DFT results

r²SCAN+U gives Na2CeYO4 [P2/m] a calculated E_gap of 1.60 eV.
HSE06 predicts that C20H13BrO5 [P-1] has a calculated E_gap of 2.21 eV.
HSE06 gives K2Na4Fe2O5 [P42/mnm] a calculated E_gap of 2.98 eV.
Experimentally, In0.5Ga1.5O3 (alloy, monoclinic beta-Ga2O3 type (dominant), C2/m) has a band gap of 4.55 eV (film). HSE06 gives ordered In0.5Ga1.5O3 [P-1, triclinic] a calculated E_gap of 3.76 eV.
HSE06 gives Cl4 Fe1 I3 [Imm2, orthorhombic] a calculated E_gap of 1.99 eV.
HSE06 gives BaCu(CO3)F2 [P63/m] a calculated E_gap of 3.84 eV.
HSE06 predicts that γ-sodium metaaluminate has a calculated E_gap of 5.46 eV.
HSE06 gives Ca2 Co1 O4 [P2_1/c, monoclinic] a calculated E_gap of 3.03 eV.
As measured, PbClF (P4/nmm) has a band gap of 5.2 eV (single crystal, reflection spectroscopy). HSE06 predicts that matlockite (PbClF) [P4/nmm] has a calculated E_gap of 4.53 eV.
r²SCAN+rVV10 gives C3H5F5O2S [P2_1/c, monoclinic] a calculated E_gap of 5.05 eV.
r2SCAN predicts that Ag1 F6 Li1 Rb2 [Fm-3m, cubic] has a calculated E_gap of 1.16 eV.
HSE06 gives Cs1 S3 Tm1 Zn1 [Cmcm, orthorhombic] (remark: 4f levels left out) a calculated E_gap of 3.67 eV.